DFT results

SrLaRu2O6 (I4/mmm) by r2SCAN meta-GGA => volume per atom 12 Å³ per atom
Y2MnSbO7 (Imma) by r2SCAN+U => volume per atom 12 Å³ per atom
Fe2O(PO4) (C2/c) by HSE06 hybrid DFT => volume per atom 11 Å³ per atom; vs measured: volume = 11.10 Å³/atom (diffraction)
CuCrO4 (I-4) by r2SCAN meta-GGA => volume per atom 14 Å³ per atom
Rb3Fe3Cl13 (P2) by r2SCAN+rVV10 => volume per atom 30 Å³ per atom
L12 Fe3Ge by r2SCAN meta-GGA => volume per atom 12 Å³ per atom; vs measured: Fe3Ge (P63/mmc): volume = 12.21 Å³/atom (diffraction)
cotunnite-type TaON by HSE06 hybrid DFT => volume per atom 9 Å³ per atom; vs measured: TaON (P21/c): volume = 10.66 Å³/atom (diffraction)
PdSn (Pnma), no spin by r2SCAN meta-GGA => volume per atom 19 Å³ per atom; vs measured: PdSn (Pnma): volume = 18.74 Å³/atom (diffraction)
WI2Cl2 (Cmmm) by r2SCAN meta-GGA => volume per atom 32 Å³ per atom
Ag4P2O7 (P1) by r2SCAN meta-GGA => volume per atom 14 Å³ per atom
Rb3Mg2PbBi3 (Cmme) by r2SCAN+rVV10 => volume per atom 38 Å³ per atom
NaH (Pm-3m) by r2SCAN meta-GGA => volume per atom 13 Å³ per atom; vs measured: NaH (Fm-3m): volume = 14.53 Å³/atom (diffraction)
V2Pt (P63/mmc) by DFT (PBE) => volume per atom 15 Å³ per atom
FeWCl6 (P1) by r2SCAN+U+rVV10 => volume per atom 24 Å³ per atom
TaRe2B6 (R-3m), no spin by r2SCAN meta-GGA => volume per atom 9 Å³ per atom
Mn2GeO5 (Cc) by r2SCAN+U+rVV10 => volume per atom 10 Å³ per atom
Pd2Al2Si (P-3m1) by r2SCAN meta-GGA => volume per atom 16 Å³ per atom
K2MnS2 (Ibam) by r2SCAN+rVV10 => volume per atom 26 Å³ per atom; vs measured: volume = 27.06 Å³/atom (diffraction)
FeF2 (P-31m) by r2SCAN+U+rVV10 => volume per atom 12 Å³ per atom; vs measured: FeF2 (P42/mnm): volume = 12.16 Å³/atom (diffraction)
KNi4Sb2 (R-3m) by r2SCAN+rVV10 => volume per atom 19 Å³ per atom
Tl2SrSnTe4 (I-42m) by r2SCAN+rVV10 => volume per atom 34 Å³ per atom
amakinite (Fe(OH)2) by r2SCAN meta-GGA => volume per atom 8 Å³ per atom; vs measured: Fe(OH)2 (Cmcm): volume = 7.45 Å³/atom (diffraction)
Rb2TaF6 (I4/mmm) by r2SCAN+rVV10 => volume per atom 18 Å³ per atom
HBO2 (Pna21) by r2SCAN meta-GGA => volume per atom 7 Å³ per atom; vs measured: HBO2 (P21/c): volume = 8.87 Å³/atom (diffraction)
Sc4Mg3Cu2 (I4/mmm), no spin by r2SCAN meta-GGA => volume per atom 20 Å³ per atom
NaTlSe2 (R-3m) by r2SCAN meta-GGA => volume per atom 25 Å³ per atom
cubic K3Sb by r2SCAN meta-GGA => volume per atom 38 Å³ per atom; vs measured: volume = 38.29 Å³/atom (diffraction)
Sr2Ca3Pb3 (P63/mcm) by r2SCAN+rVV10 => volume per atom 36 Å³ per atom
K2BaCl4 (I-42d) by DFT (PBE) => volume per atom 30 Å³ per atom
Na6PdAu2 (Immm) by DFT (PBE) => volume per atom 25 Å³ per atom
MgFe2O4 (R3m) by r2SCAN+U => volume per atom 11 Å³ per atom; vs measured: MgFe2O4 (P4122): volume = 9.98 Å³/atom (diffraction)
YAuO2 (P63/mmc) by DFT (PBE) => volume per atom 17 Å³ per atom